{"formula": "O₇Pt₂Tl₂ pyrochlore", "case": "gallium replacing thallium, 1-in-8 replacement", "xc": "HSE06 hybrid DFT", "calculated largest gap near EF [eV]": 1.997, "calculated ε(lowest unoccupied) − ε(highest occupied) [eV]": 1.997}
{"formula": "tetragonal strontium titanate", "xc": "TPSS", "calculated largest gap near EF [eV]": 1.987, "calculated ε(lowest unoccupied) − ε(highest occupied) [eV]": 1.987, "experiment": "band gap = 3.26 eV (perovskite, single crystal, 3 K, optical absorption)"}
{"formula": "monoclinic silver carbonate", "case": "selenium replacing carbon, 12.5% Se doping", "xc": "DD-r²SCANH", "calculated largest gap near EF [eV]": 2.928, "calculated ε(lowest unoccupied) − ε(highest occupied) [eV]": 2.928, "experiment": "undoped Ag2CO3 (monoclinic, P21/m): band gap = 2.5 eV"}
{"formula": "AsAuHLa", "sg": "No. 156", "xc": "DFT (PBEsol)", "calculated largest gap near EF [eV]": 0.245, "calculated ε(lowest unoccupied) − ε(highest occupied) [eV]": 0.245}
{"formula": "AgI₃Tl₂", "sg": "No. 148", "case": "bromine replacing iodine (1-fold site), 1-in-18 replacement", "xc": "HSEsol", "calculated largest gap near EF [eV]": 2.961, "calculated ε(lowest unoccupied) − ε(highest occupied) [eV]": 2.961}
{"formula": "Al₃AsP₂", "sg": "No. 6", "case": "tin replacing aluminum (site 5 of 6), 1-in-12 replacement", "xc": "r2SCAN meta-GGA", "calculated largest gap near EF [eV]": 1.584, "calculated ε(lowest unoccupied) − ε(highest occupied) [eV]": 0.000}
{"formula": "ordered In₀.₅Al₀.₅P₀.₅As₀.₅", "sg": "No. 1", "case": "neutral phosphorus vacancy (next to 3 Al and 1 In), supercell of 32 atoms", "xc": "HSE06 hybrid DFT", "calculated largest gap near EF [eV]": 0.622, "calculated ε(lowest unoccupied) − ε(highest occupied) [eV]": 0.478, "cell spin magnetic moment [μB]": 1, "largest atomic spin magnetic moment [μB]": 0.118}
{"formula": "CdLi₂O₄Si", "sg": "No. 31", "xc": "r²SCANh", "calculated largest gap near EF [eV]": 4.301, "calculated ε(lowest unoccupied) − ε(highest occupied) [eV]": 4.301}
{"formula": "Al₄GaInSb₆", "sg": "No. 6", "case": "neutral indium vacancy, supercell of 48 atoms", "xc": "HSE06 hybrid DFT", "calculated largest gap near EF [eV]": 0.798, "cell spin magnetic moment [μB]": 1, "largest atomic spin magnetic moment [μB]": 0.208}
{"formula": "Cl₂PtTe", "case": "atomically thin sheet", "xc": "SOGGA", "calculated largest gap near EF [eV]": 1.481, "calculated ε(lowest unoccupied) − ε(highest occupied) [eV]": 1.481}
{"formula": "zirconium germanate", "sg": "No. 88", "xc": "HSEsol", "calculated largest gap near EF [eV]": 5.710, "calculated ε(lowest unoccupied) − ε(highest occupied) [eV]": 5.710}
{"formula": "2H-silicon carbide", "case": "oxygen replacing carbon, 1-in-18 replacement", "xc": "DD-RSH-CAM", "calculated largest gap near EF [eV]": 1.305, "calculated ε(lowest unoccupied) − ε(highest occupied) [eV]": 1.148, "experiment": "undoped SiC (2H, P63mc): band gap = 3.2 eV"}